Simulation summary

| formula | space group | theory | mean atomic volume [A^3/atom] | measured |
|---|---|---|---|---|
| K₆Li₂MnMo₆O₂₄·12H₂O | R3̄m, No. 166 | r2SCAN+U+rVV10 | 11.2 | - |
| NaAcS2 | R-3m | r2SCAN+rVV10 | 26.9 | - |
| gallium vanadium oxide (Ga₄VO₈) | C2/m, No. 12 | r2SCAN+U | 11.0 | - |
| K₃SbO₄ | P2/c, No. 13 | DFT (r2SCAN) | 16.2 | - |
| AlSi₂P | I4̄2d, No. 122 | DFT (r2SCAN) | 20.7 | - |
| Sr-Bi compound Sr₂Bi | I4/mmm, No. 139 | rev-vdW-DF2 | 38.5 | volume 36.98 Å³/atom (diffraction) |
| scandium titanium oxide (ScTiO) | P4/nmm, No. 129 | DFT (r2SCAN) | 13.3 | - |
| Sc3TiN4 | Pm-3m | DFT (r2SCAN) | 10.8 | - |
| barium platinum silicide (BaPt₃Si) | P4mm, No. 99 | DFT (r2SCAN) | 19.7 | - |
| α-ZnP₂O₆ | - | r2SCAN+rVV10 | 11.2 | volume 11.31 Å³/atom (diffraction) |
| Chevrel phase CaMo₆Se₈ | - | DFT (r2SCAN) | 21.1 | - |
| aluminum tantalum oxide (AlTaO₄) | C2/m, No. 12 | DFT (r2SCAN) | 11.8 | volume 11.73 Å³/atom (diffraction) |
| Ruddlesden–Popper Sr₃Ti₂O₇ | - | r2SCAN+U+rVV10 | 12.8 | volume 12.92 Å³/atom (diffraction) |
| Ca3SbBO3 | P63/mmc | DFT (r2SCAN) | 18.2 | - |
| orthorhombic ScRuSi | - | DFT (r2SCAN) | 15.9 | - |
| double perovskite Ca₂NiWO₆ | - | r2SCAN+U | 11.5 | volume 11.50 Å³/atom (diffraction) |
| Sn3SbTe2 | Pnma | r2SCAN+rVV10 | 30.3 | - |
| vanadium telluride (VTe₃) | Cmcm, No. 63 | r2SCAN+rVV10 | 25.2 | - |
| Fe-Co-Ga compound Fe₃Co₄Ga | Im3̄m, No. 229 | DFT (r2SCAN) | 11.5 | - |
| BiSbTeSe2 | R3m | r2SCAN+rVV10 | 30.0 | - |
| layered alpha-LiAlO₂ | - | DFT (r2SCAN) | 8.0 | LiAlO2 (P41212): volume 10.43 Å³/atom (345 K, diffraction) |
| lanthanum platinum silicide (LaPt₂Si₂) | P4/nmm, No. 129 | DFT (r2SCAN) | 18.3 | - |
| Co2WAl | Fm-3m | DFT (r2SCAN) | 12.6 | - |
| BaB₂Se₄ | Cccm, No. 66 | r2SCAN+rVV10 | 24.3 | - |
| La-Ni-Ga compound LaNi₄Ga | P6̄m2, No. 187 | DFT (r2SCAN) | 14.7 | - |
| manganese titanium oxide (Mn₂TiO₄) | P4₃22, No. 95 | r2SCAN+U | 11.7 | volume 11.64 Å³/atom (diffraction) |
| Cu₂ZnSiSe₄ | Pmn2₁, No. 31 | hybrid DFT (HSE06) | 21.5 | - |
| Pr-Mn-Al compound PrMn₄Al₈ | I4/mmm, No. 139 | DFT (r2SCAN) | 16.0 | - |
| LaNi2P2 | I4/mmm | DFT (r2SCAN) | 16.0 | volume 15.47 Å³/atom (diffraction) |
| strontium cobalt boride (SrCo₄B₄) | P4₂/n, No. 86 | DFT (r2SCAN) | 10.5 | - |
| cobalt germanide (Co₅Ge) | Cmmm, No. 65 | DFT (r2SCAN) | 11.3 | - |
| Zr-Ru-Al compound Zr₂RuAl₃ | P6₃/mmc, No. 194 | DFT (r2SCAN) | 17.1 | - |